DFT results

[MACE-MPA-0 (machine-learned potential)] Ni6ZrSi6 in P6/mmm, hexagonal: bulk modulus = 182 GPa
[PBE] SnGe in F-43m, cubic: lattice parameter a = 6.216 Å, calculated density = 5.290 g/cm^3, avg. NN distance r_NN = 2.692 Å, shortest Ge–neighbor distance in the first coordination shell = 2.692 Å, maximum distance from Ge to its first-shell neighbors = 2.692 Å
[MACE-MPA-0 (machine-learned potential)] hexagonal DyH3O3: V/N = 8.8 Å³/atom [experiment: volume = 8.74 Å³/atom (diffraction)]
[PBEsol] Ag3Pt in Pm-3m, cubic (remark: doubtful): density of electronic states g(E) within roughly 0.2 eV on either side of the Fermi level = 0.295 states/eV per atom
[r2SCAN+rVV10] BiSb3Se2Te4, sheet, +0.8% uniaxial strain in its plane, at right angles to a shortest lattice vector: VBM depth below vacuum = 5.14 eV
[LDA] delta-TiH2 in Fm-3m, +2.4% uniaxial strain along [111]: min. optical phonon freq. at Γ (imag. as negative) = 1116 cm^-1
[PET-OMat-S (machine-learned potential)] HfTaS2Se2 in P3m1, trigonal (remark: doubtful: it includes the strain energy of another functional's geometry): formation energy = -1.06 eV/atom
[CHGNet 0.3.0 (machine-learned potential)] PdSeO3, freestanding sheet, -1.5% biaxial strain in its plane: strain energy = 0.599 meV atom⁻¹, average in-plane stress (tensile positive) = -0.254 N/m
[EAM (force field)] Al2TaTi in Pmmm, orthorhombic, at 6 GPa (remark: doubtful: it relaxed to a cell whose proportions differ from the given one's by over 8%): V/N = 16.6 Å³/atom
[PET-OMAD-S (machine-learned potential)] In2PAs in Pm, monoclinic, Pm order with 44% unlike pairs: θ_D from the mean sound velocity = 257.4 K
[PBEsol] C14 Laves phase Cr2Ti: formation energy = -0.10 eV/atom
[HSE06] Ti2GeO6 in C222: theoretical E_gap = 5.24 eV
[rigid-ion Morse (force field)] Sn2SrCaO6 in P4/mmm, tetragonal (remark: without LO-TO splitting): maximum zone-center phonon frequency (no LO-TO splitting) = 783 cm^-1
[MACE-MPA-0+D3(BJ) (machine-learned potential)] InSbSe3 in R3m, rhombohedral: formation energy = -0.43 eV/atom
[MACE-MPA-0 (machine-learned potential)] In2GaAlN4 in P3m1: formation energy = -0.40 eV/atom
[PBEsol] Ba2ScNbO6 in P4/mmm (remark: doubtful): directionally averaged hole effective mass (harmonic mean) = 1.658 mₑ